First-principles data

* BaMg2S3 (barium magnesium sulfide) (C2/m): r2SCAN+rVV10 net magnetization 0.00 μ_B/atom
* Mg2Au3Ga intermetallic (P-3m1): DFT-r2SCAN (remark: 59% if the elements aren't told apart) proportion of the equilibrium particle surface occupied by the dominant facet type 39 %
* Cu2SiTe3 (Cc), interstitial Li: the study of a defect (r2SCAN+rVV10, against HSE06's band edges) defect formation energy E_f (EF at midgap, most favorable chemical potentials) 1.02 eV, interstitial formation energy at mid-gap (elemental reference) -0.75 eV
* RbSnF3 (R-3): DFT-r2SCAN r2SCAN electronic dielectric constant 2.47
* Sr2OCl2 (Ibam), v_{Sr}: r2SCAN+rVV10, against HSE06's band edges donor ionization energy 4.17 eV, acceptor ionization energy 1.97 eV, deepest defect transition level, from the nearer of the VBM and CBM 2.16 eV
* AgZn2BO4 (I-42m): DD-RSH-CAM with spin-orbit coupling calculated excess of the smallest direct bandgap over the fundamental bandgap at the DD-RSH-CAM level 1.07 eV
* DyPt2Si2 (dysprosium platinum silicide) (P4/nmm): DFT-r2SCAN ΔHf -1.17 eV per atom
* Ba3In2O6 (I4/mmm): an optimally tuned hybrid with spin-orbit coupling calculated band-gap energy 2.66 eV; vs lab value: band gap 2.8 eV (tetragonal, powder)
* As2Te2S (R-3m): derived from HSE06, and from the study of doping limits (r2SCAN+rVV10, against HSE06's band edges) energy difference between the n-type and p-type doping limits 0.41 eV
* GdCuW2O8 (gadolinium copper tungsten oxide) (P-1): r2SCAN+U incompressibility 119 GPa
* Ba3In2O5Te (P4/mmm): DFT-r2SCAN atomic volume 19.8 Å^3/atom
* TaNb2W2 (Cmcm), dilute Ti solute: DFT-r2SCAN enthalpy of solution of Ti -0.02 eV, solution energy of Ti referenced to its chemical potential at saturation -0.02 eV, Ti impurity relaxation volume Ω_rel 1.2 Å³